{"formula": "monoclinic C8H3Cl2CuNO4", "sg": "P21/c", "xc": "HSE06", "calculated E_g^dir [eV]": 1.94}
{"formula": "trigonal KDyVCl6", "sg": "P-31c", "xc": "r²SCAN+U+rVV10", "net moment of the non-4f electrons [μB per formula unit]": 3, "magnetization excluding 4f moments [T]": 0.14}
{"formula": "SrLaPd2", "sg": "P21/m", "xc": "r2SCAN", "electric field gradient (EFG) V_zz at strontium nuclei [×10²¹ V/m²]": -1.97, "EFG asymmetry (Sr)": 0.71, "abs(C_Q) for Sr [MHz]": 14.5, "highest NQR transition frequency for Sr [MHz]": 2.32, "electric field gradient (EFG) V_zz at lanthanum nuclei [×10²¹ V/m²]": 1.83, "EFG asymmetry (La)": 0.81}
{"formula": "C36H16N4O2", "sg": "P-1", "xc": "r²SCAN+rVV10", "V/N [Å^3/atom]": 9}
{"formula": "monoclinic ordered PbZr0.5Ti0.5O3", "sg": "Cc", "xc": "r²SCAN shifted to the HSE06 gap", "real part of the refractive index at 589 nm with the electric field 31° off the a axis": 2.39, "refractive index at 589 nm at 32° to the c axis": 2.47, "RI at 589 nm (along b)": 2.49, "experiment": "PbZr0.5Ti0.5O3 (alloy, P4mm): refractive index 2.54 (film, ellipsometry at 633 nm)"}
{"formula": "monoclinic RbSbP2S6", "sg": "P21", "xc": "r²SCAN+rVV10", "3p orbital population per S atom (occupied states)": 4.6, "occupied S 3p band center relative to the valence band maximum [eV]": -2.14}
{"formula": "rhombohedral ZrCo4Ga3", "sg": "R-3m", "xc": "r2SCAN", "calculated E_g [eV]": 0.0}
{"formula": "orthorhombic Fe3Ni4Zn", "sg": "Pmmm", "xc": "r2SCAN", "average Fe Bader charge [e]": 0.36, "average Ni Bader charge [e]": -0.31, "average Zn Bader charge [e]": 0.17}
{"formula": "orthorhombic Ca3Pd4As4", "sg": "Pmmm", "xc": "r2SCAN", "mean Bader basin volume V_Bader of Ca [Å³]": 13.8, "mean Bader basin volume V_Bader of Pd [Å³]": 21.6, "mean Bader basin volume V_Bader of As [Å³]": 23.2}
{"formula": "monoclinic Sc2Cr4In3C3", "sg": "C2/c", "xc": "r2SCAN", "calculated E_g [eV]": 0.0}
{"formula": "triclinic CH6N6O5", "sg": "P-1", "xc": "r²SCAN+rVV10", "bulk modulus K [GPa]": 28}
{"formula": "tetragonal CaPd3Ge", "sg": "P4mm", "xc": "r2SCAN", "average imaginary part of the interband relative permittivity (800–2500 nm)": 35}
{"formula": "tetragonal Ba7PdBi2O2", "sg": "I4/mmm", "xc": "r²SCAN+rVV10", "calculated E_gap with SO coupling [eV]": 0.00}
{"formula": "monoclinic SrZn2Br6", "sg": "C2/c", "xc": "r²SCAN+rVV10", "CB effective mass m_e* at 15° from the a* direction [m_0]": 0.36, "electron effective mass m_e* at 15° from c [m_0]": 0.41, "electron effective mass along b [m_0]": 0.44}
{"formula": "orthorhombic RbGdZnTe3", "sg": "Cmcm", "xc": "r²SCAN+rVV10 shifted to the HSE06 gap", "n (E ∥ a, λ = 589 nm)": 3.01, "RI at 589 nm (along b)": 2.69, "c-axis refractive index at 589 nm": 2.95}
{"formula": "tetragonal Ba5AgGa2", "sg": "I4/mcm", "xc": "r2SCAN", "mean Bader basin volume V_Bader of Ba [Å³]": 37.8, "mean Bader basin volume V_Bader of Ag [Å³]": 54.4, "mean Bader basin volume V_Bader of Ga [Å³]": 40.5}
{"formula": "tetragonal Y5MgAl4", "sg": "P4/mmm", "xc": "r2SCAN", "Fermi-level DOS projected onto Y 4d orbitals (per eV per Y atom)": 0.62, "Fermi-level DOS projected onto Al 3p orbitals (per eV per Al atom)": 0.16}
{"formula": "Pt4Ge2Bi3", "sg": "C2/m", "xc": "r2SCAN", "d_NN(Pt–Ge) [Å]": 2.49, "d_NN(Pt–Bi) [Å]": 2.81}
{"formula": "orthorhombic Y3RuO7", "sg": "C2221", "xc": "HSE06", "calculated E_g^dir [eV]": 2.45}
{"formula": "orthorhombic ScPd2Si", "sg": "Pnma", "xc": "r2SCAN", "enthalpy of formation [eV atom⁻¹]": -1.0}
{"formula": "SiPN3", "sg": "Cc", "xc": "r2SCAN", "enthalpy of formation [eV atom⁻¹]": -0.8}
{"formula": "tetragonal LaYF6", "sg": "P42/m", "xc": "r2SCAN", "2p orbital population per F atom (occupied states)": 5.5, "occupied F 2p band center relative to the valence band maximum [eV]": -1.14}
{"formula": "monoclinic Y3MnTe", "sg": "P21/m", "xc": "r²SCAN+rVV10", "mean Bader basin volume V_Bader of Y [Å³]": 22.0, "mean Bader basin volume V_Bader of Mn [Å³]": 29.9, "mean Bader basin volume V_Bader of Te [Å³]": 39.6}
{"formula": "rhombohedral Rb4NaNp3S8", "sg": "R-3m", "xc": "r²SCAN+rVV10", "d_NN(Np–S) [Å]": 2.74, "d_NN(Na–S) [Å]": 2.90, "d_NN(Rb–S) [Å]": 3.24}
{"formula": "tetragonal ordered Mg0.2Zn0.8Pd", "sg": "P4/mmm", "xc": "r2SCAN", "color coordinate L*": 80, "CIE 1976 a* coordinate": 3, "yellowness (b*)": 8, "C*_ab": 8}
{"formula": "orthorhombic YbAuZn", "sg": "Pnma", "xc": "r2SCAN", "calculated E_g [eV]": 0.0}
{"formula": "monoclinic C4H4F3LiO6S", "sg": "P21/c", "xc": "r²SCAN+rVV10", "slope of E_g versus pressure [meV/GPa]": 58.8, "calculated dE_g/d ln V [eV]": -0.79, "calculated dE_g^dir/d ln V [eV]": -0.79, "bulk modulus under hydrostatic loading [GPa]": 13.5}
{"formula": "monoclinic Ga2TiI8", "sg": "C2/m", "xc": "r²SCAN+U+rVV10", "magnitude of the Ti spin magnetic moment with spin-orbit coupling [μ_B]": 1.66}
{"formula": "orthorhombic Zr4AsP2", "sg": "Cmcm", "xc": "r2SCAN", "absorption cross section per unit volume of a small sphere in water from 400 to 700 nm [μm²/μm³]": 18, "absorption cross section per unit volume of a small sphere in water from 700 to 1350 nm [μm²/μm³]": 5.8}
{"formula": "NiIrGe2", "sg": "P21/m", "xc": "r2SCAN", "average imaginary part of the interband relative permittivity (800–2500 nm)": 32}
{"formula": "NiRhSn2", "sg": "Pnnm", "xc": "r2SCAN", "V/N [Å^3/atom]": 18}
{"formula": "Zr2Rh5Ga", "sg": "Pbam", "xc": "r2SCAN", "color coordinate L*": 79, "CIE 1976 a* coordinate": -1, "yellowness (b*)": -1, "C*_ab": 1}